HSE06 hybrid DFT gives KAgCl3 (space group R-3c) (started as R-3c) a computed energy gap of 0.00 eV.

PET-OMat-S (machine-learned potential) predicts that Ga6NAs5 (space group P3m1, no. 156) has a bulk elastic modulus of 63 GPa.

When unstrained HfSiSe (P4/nmm) is measured, the volume is 18.27 Å³/atom (diffraction). r2SCAN meta-GGA gives HfSiSe (space group P4/nmm, no. 129) (-1% biaxial strain in the (100) plane) an atomic volume of 17.8 Å³/atom.

r2SCAN meta-GGA predicts that Nb7V2 (space group C2/m, no. 12) (at 2 GPa) has a bulk elastic modulus of 182 GPa.

HSE12s gives La3MgN (space group Pmmm, no. 47) (-2% biaxial strain in the (010) plane) a computed energy gap of 0.00 eV.

Experimentally, Gd2Si2O7 (P-1) has a volume of 12.29 Å³/atom (diffraction). SevenNet-l3i5+D3(BJ) (machine-learned potential) gives Gd2Si2O7 (space group C2/m, no. 12) an atomic volume of 13.5 Å³/atom.

Experiment gives HgNa (Cmcm) a volume of 25.26 Å³/atom (diffraction). r2SCAN meta-GGA predicts that α-HgNa has an atomic volume of 25.0 Å³/atom.

optPBE-vdW gives NiRuMo2Si2 (space group F-43m, no. 216) a mean density of states in a window of roughly ±0.4 eV centred on E_F of 0.914 states/eV per atom, a spin polarization ratio near the Fermi energy of 7.80 % and a largest local magnetic moment (spin contribution) of 0.499 Bohr magnetons.

r2SCAN meta-GGA predicts that Al3Rh5 (space group Cmmm, no. 65) (-0.5% biaxial strain in the (001) plane) has an atomic volume of 13.5 Å³/atom.

r2SCAN meta-GGA gives YBaBS4 (space group C2/m, no. 12) (on the lattice of BaBiBS4) a directionally averaged hole effective mass (harmonic mean) of 0.952 m_0.

GGA-PBEsol predicts that AgKC2 (space group P4_2/mmc, no. 131) has an enthalpy of formation of 0.47 eV atom⁻¹.

DFT-LDA predicts that PtCo2Fe3Mn2 (space group C2/m, no. 12) (+3.6% uniaxial strain along [001]) has a net spin moment of 2.19 μB per atom.